| Compound | Space group | Case | Method | Remark | Result | observed |
|---|---|---|---|---|---|---|
| MnCoSn2 | #191 | ↑↑ spin arrangement | PBEsol+SOC | - | net magnetization 0.49 μB/atom | - |
| Hg8Te3Se5 | #8 | - | HSE06 | - | calculated band gap E_g 0.43 eV | - |
| Cs2CuRhF6 | #225 | - | LDA+U | - | CBM effective mass 1.12 m_0 | - |
| Li2CdSTe | #156 | +1.5% equibiaxial strain in (0001) | WC | - | cell volume per atom 22.1 Å^3/atom | - |
| Ta8Sb | #139 | - | PBEsol | - | cell volume per atom 18.0 Å^3/atom | - |
| Fe3CoPtNi | #99 | - | rMS-RPBEl | - | net magnetization 1.94 μB/atom | - |
| TaTe2 | R-3m | - | rVV10 | - | near-Fermi-level density of states (DOS, window half-width ≈ 0.2 eV) 0.659 states/eV per atom; Voigt–Reuss–Hill shear modulus 20.76 GPa; isotropic Young's modulus in the Voigt–Reuss–Hill (VRH) scheme 52.08 GPa; c11 90.63 GPa; c12 19.85 GPa; c13 16.32 GPa | - |
| vacancy-ordered double perovskite Cs2PtCl6 | - | ε_[110] = +0.8%, uniaxial | vdW-DF3-opt1 | - | cell volume per atom 28.2 Å^3/atom | unstrained Cs2PtCl6 (Fm-3m): volume = 29.41 Å³/atom (diffraction) |
| In4Al2NSb5 | Pm | - | r2SCAN | - | cell volume per atom 29.3 Å^3/atom | - |
| Ir8Ni | #139 | ε_[100] = -0.75%, uniaxial | r2SCAN | - | cell volume per atom 13.8 Å^3/atom | - |
| Ga2SeTe2 | R3m | - | LDA | doubtful: it includes the strain energy of another functional's geometry | ΔH_f -0.26 eV/atom | - |
| ZrSeTe | #1 | - | PET-OMat-S (machine-learned potential) | doubtful: it includes the strain energy of another functional's geometry | total energy with respect to the P21/m-ordered phase 1.858 meV per atom | - |
| Cu6Si2O7 | #12 | - | HSE06 | - | calculated band gap E_g 1.55 eV | - |
| BaSe | P63/mmc | - | HSE06 | - | calculated band gap E_g 2.52 eV | BaSe (NaCl structure, Fm-3m): band gap = 3.42 eV (2 K, indirect, X-Gamma) |
| GaSbSe | #8 | under 1 GPa pressure | mTASK | - | calculated band gap E_g 2.13 eV | - |
| HfAu8 | #139 | - | MACE-MPA-0 (machine-learned potential) | - | cell volume per atom 18.3 Å^3/atom | - |
| Fr3RbNa2BiAs | #156 | - | PET-MAD-S 1.6 (machine-learned potential) | without LO-TO splitting | ω_max(Γ) 163 cm⁻¹ | - |
| SnHfS2Se2 | - | atomically thin sheet | r2SCAN | - | electron affinity 6.20 eV | - |
| Ni5FeCo4 | #123 | at the lattice parameters of Mn5FeCo4 | PBEsol | - | net magnetization 1.30 μB/atom | - |
| HfNi3 | #59 | - | r2SCAN-L | - | calculated band gap E_g 0.00 eV | - |
| Pt2CuAl4 | #166 | - | SevenNet-0 (machine-learned potential) | - | Voigt–Reuss–Hill shear modulus 19.36 GPa; isotropic Young's modulus in the Voigt–Reuss–Hill (VRH) scheme 55.47 GPa; c11 182.9 GPa; c12 125.2 GPa; c13 109.0 GPa; c33 187.3 GPa | - |
| NiNb2O6 | #136 | - | HSE06 | - | net magnetization 0.22 μB/atom | - |
| ZrRh4Ga3 | #166 | - | vdW-DF-cx | - | near-Fermi-level density of states (DOS, window half-width ≈ 0.2 eV) 0.572 states/eV per atom | - |
| CuCoP2O7 | C2 | at 16 GPa | PBEsol | - | distance from cobalt to the furthest atom in its first coordination sphere 1.973 angstrom; relative volume change -9.207 % | - |